{"formula": "InAl₂N₃", "sg": "P3m1", "xc": "HSE06@PBE", "calculated band gap [eV]": 1.66}
{"formula": "YSc2N3", "sg": "Cmcm", "xc": "DFT-PBE", "lowest optical phonon at the zone centre (negative if imaginary) [cm⁻¹]": -53.87}
{"formula": "SrPbRu₂O₆", "sg": "Fm3̄m", "xc": "DFT-PBE", "density [g/cm³]": 7.825, "mean distance to the nearest neighbour [Å]": 2.153, "lattice constant a [Å]": 7.954, "mean distance from the Pb site to its 12 nearest neighbours [Å]": 2.812}
{"formula": "LiAlC₂O₆", "sg": "R3̄", "xc": "BLYP", "formation energy [eV/atom]": -2.02}
{"formula": "palladium ditelluride (PdTe₂)", "sg": "Pa3̄", "lab value": "PdTe2 (C6, P-3m1): band gap 0 eV (a metal, no gap)", "xc": "DFT-PBEsol", "calculated band gap [eV]": 0.00}
{"formula": "GeSi15", "sg": "Amm2", "case": "+0.5% biaxial strain in the (010) plane", "xc": "DFT-PBEsol", "remark": "doubtful", "mean electron effective mass [m_e]": 0.26}
{"formula": "Cd₃Zn₃S₅Se", "sg": "Cm", "case": "+1% biaxial strain in the (001) plane", "xc": "PET-OMAD-S (machine-learned potential)", "volume [Å³/atom]": 22.6}
{"formula": "Cu2Ga3Al3", "sg": "P-4m2", "xc": "DFT-PBEsol", "density of states within about 0.2 eV of the Fermi level [states/eV per atom]": 0.325}
{"formula": "ZnGa2", "sg": "P4/mmm", "xc": "DFT-PBEsol", "remark": "doubtful", "density of states within about 0.2 eV of the Fermi level [states/eV per atom]": 0.288, "mean Fermi velocity [10⁵ m/s]": 13.08}
{"formula": "Ta₂NbN₃", "sg": "Imm2", "case": "Imm2 order with 42% unlike pairs", "xc": "PET-OMAD-S (machine-learned potential)", "volume [Å³/atom]": 10.6}
{"formula": "S", "sg": "P3121", "lab value": "S (Fddd): highest zone-centre phonon 477 cm⁻¹ (the highest of the modes with A_g symmetry, below 20 K, by vibrational spectroscopy)", "xc": "PBE+D3(BJ)", "remark": "without LO-TO splitting", "highest zone-center phonon frequency [cm-1]": 464}
{"formula": "Pt₃Cd₃Sn₂", "sg": "Pm", "xc": "PET-OMAD-S (machine-learned potential)", "shear modulus (Hill average) [GPa]": 21.68, "Young's modulus (Hill average) [GPa]": 60.29, "Poisson's ratio (Hill average)": 0.391, "longitudinal speed of sound in a polycrystal [km/s]": 3.083, "transverse speed of sound in a polycrystal [km/s]": 1.306, "elastic Debye temperature [K]": 164.9}
{"formula": "B4 magnesia", "xc": "DFT-PBE", "remark": "doubtful: it includes the strain energy of another functional's geometry", "energy relative to the rocksalt structure [meV/atom]": 75.31}
{"formula": "LiGa2", "sg": "P6/mmm", "xc": "DFT-PBEsol", "formation energy [eV/atom]": -0.25}
{"formula": "Sc₄In₃N₇", "sg": "C2/m", "xc": "SevenNet-l3i5 (machine-learned potential)", "remark": "without LO-TO splitting", "highest zone-center phonon frequency [cm-1]": 550}
{"formula": "GeSi₂N₄", "sg": "P2₁/m", "case": "+1% biaxial strain in the (100) plane", "xc": "PBE0@PBE", "calculated smallest direct gap [eV]": 5.735}